Calculated properties

Compound & Symmetry & Functional & Magnetization M [μ_B/atom] & observed \\
\hline
C2H11P2O2N & Cm & r2SCAN+D4 & 0.00 & - \\
CoAl2O4 (cobalt(II) aluminate) & Fd-3m & DFT-PBE & 0.00 & - \\
Ir3EuB & Fd-3m & DFT-r2SCAN & 1.25 & - \\
TiCaN2 & R-3m & DFT-PBE & 0.00 & - \\
MnNi4P & Pmn21 & DFT-r2SCAN & 0.90 & - \\
Fe2NaOCl5 & P1 & r2SCAN+U & 0.00 & - \\
SnAgTe2 & Pmmn & DFT-r2SCAN & 0.00 & - \\
V2MnCoB4 & Pmm2 & DFT-r2SCAN & 0.00 & - \\
NaCl-type lanthanum monosulphide & - & DFT-r2SCAN & 0.00 & - \\
YLiCs2I6 & Fm-3m & r2SCAN+rVV10 & 0.00 & - \\
ThSe2 & Fm-3m & r2SCAN+rVV10 & 0.00 & - \\
ε-HfH2 & I4/mmm & DFT-r2SCAN & 0.00 & - \\
cubic perovskite barium ruthenium trioxide & Pm-3m & DFT-r2SCAN & 0.44 & saturation moment per atom 0.16 μB (3C cubic perovskite) \\
Fe4Ac3LaO12 & P4_2/nmc & r2SCAN+U & 0.00 & - \\
NiNa2F4 & I4/mmm & r2SCAN+rVV10 & 0.00 & - \\
Ge5Sb2Te5 & Cm & r2SCAN+D4 & 0.00 & - \\
Co2KF6 & F-43m & r2SCAN+U & 0.11 & - \\
Cs3BiS3 & P213 & r2SCAN+rVV10 & 0.00 & - \\
SnMnTi & P4/nmm & DFT-r2SCAN & 0.97 & - \\
NbTe2Br2 & C2/m & r2SCAN+rVV10 & 0.00 & - \\
Cd4KP3 & P4/mmm & DFT-r2SCAN & 0.00 & - \\
Ca2SiO4 & P63mc & DFT-r2SCAN & 0.00 & - \\
Ir2Zr3Si & Fd-3m & DFT-r2SCAN & 0.00 & - \\
Ni9O8F2 & C2/m & r2SCAN+U & 0.11 & - \\